Computed values

Within PET-OMat-S+D3(BJ) (machine-learned potential), Ga₂IBr₃ (Cm, monoclinic) is found to have a K0 of 10 GPa.
Within r2SCAN, ZnLiPd₄Ca₄ (C2/m, monoclinic) is found to have a lowest optical phonon frequency at Γ (imaginary shown as negative) of 77.90 1/cm.
AuNbTiMn (P4mm, tetragonal) was studied in AM05 (remark: doubtful: it includes the strain energy of another functional's geometry), where its formation energy equals -0.12 eV per atom.
Within B3LYP, Al₂InN₃ (P3̄m1, trigonal) (+1% strain applied along the [11̄00] axis) is found to have a calculated band gap of 4.07 eV.
Within vdW-DF2, Pt₃CoSi₈ (Pm3̄m, cubic) is found to have a V/N of 16.9 Å³ per atom.
Within PBEsol, Hf4AgGa (I422) is found to have a V/N of 19.6 Å³ per atom.
Within vdW-DF, aluminum monoxycarbide (Al₂CO) (R3̄m, rhombohedral) is found to have a hole effective mass (harmonic mean over directions) of 0.659 mₑ, a modulus of rigidity (Hill average) of 117.3 GPa, a VRH Young's modulus of 286.4 GPa, an elastic tensor component C11 of 347.1 GPa and an elastic tensor component C12 of 110.2 GPa.
RbNS₃ (R3m, rhombohedral) was studied in HSE06 (remark: doubtful: it relaxed to a cell whose proportions differ from the given one's by over 8%), where its formation energy equals 0.04 eV per atom.
Within PBEsol, Al₂InSc₂N₅ (I4mm, tetragonal) is found to have a V/N of 10.5 Å³ per atom.
Within PBEsol, InGa2Al3Sb6 (P3m1) (remark: without LO-TO splitting) is found to have a top zone-centre optical mode of 321 1/cm.
Within r2SCAN+D3(BJ), HfHgLaAs₃ (P2₁/m, monoclinic) is found to have a formation energy of -0.96 eV per atom.
Within HSE06, InGa4PAs4 (R3m) (+1.5% biaxial strain in the (0001) plane, other dimensions held) (remark: without LO-TO splitting) is found to have a top zone-centre optical mode of 358 1/cm.
Ga₄TeSe₃ (Pm, monoclinic) was studied in r2SCAN+D3(BJ), where its K0 equals 30 GPa.
Within HSE06, InK₃I₄ (I4/mmm, tetragonal) (+1% strain applied along the [100] axis) is found to have a calculated band gap of 2.88 eV.
Within HSE12s, SiP (R3m) is found to have a calculated band gap of 0.76 eV. As measured, SiP (Cmc21) has a band gap of 1.71 eV.
Within WC, ZnCuZrHf (P4mm, tetragonal) (using the HfZrPdZn cell parameters) is found to have a DOS within ~0.2 eV of EF of 1.167 states/eV per atom and a Fermi-surface average of vF of 2.017 10⁵ m/s.